Calculated properties

## Cr1 Sb1 Se3 in Pnma
r2SCAN+rVV10 results
magnetisation: 0.30 T
lab value: saturation moment per atom = 0.6 μB (polycrystal, saturation magnetisation by VSM at 1.8 K)

## Al1 F7 Na3 in P1̄
DFT-r2SCAN results
magnetisation: 0.090 T

## Co2 Ni1 Pd6 in C2/m
DFT-r2SCAN results
magnetisation: 0.66 T
spin polarisation at Fermi level: -65 %

## Ce1 Ge1 La1 Si1 in Amm2
DFT-r2SCAN results
magnetisation: 0.14 T
spin polarisation at Fermi level: -2 %

## Ba2 Cu2 Fe2 La2 O11 in P4mm
r2SCAN+U results
magnetisation: 0.29 T
spin polarisation at Fermi level: 68 %

## Pt1 Sn3 Ti12 in Pmmm
DFT-r2SCAN results
magnetisation: 0.037 T
spin polarisation at Fermi level: 9 %

## In1 Pt2 Y5 in I4/mcm
DFT-r2SCAN results
magnetisation: 0.032 T
spin polarisation at Fermi level: -2 %

## Co1 Mo1 Nb2 in P4/mmm
DFT-r2SCAN results
magnetisation: 0.26 T
spin polarisation at Fermi level: 45 %

## Ce3 K4 Se8 Tl1 in R3̄m
r2SCAN+rVV10 results
magnetisation: 0.055 T
spin polarisation at Fermi level: 86 %

## Ba3U2NpO9 in P-3m1
r2SCAN+U results
magnetisation: 0.31 T

## Gd(OH)2Cl in Pnma
r2SCAN+rVV10 results
magnetisation: 0.57 T

## Cr1 K2 Se3 in C2/c
r2SCAN+rVV10 results
magnetisation: 0.14 T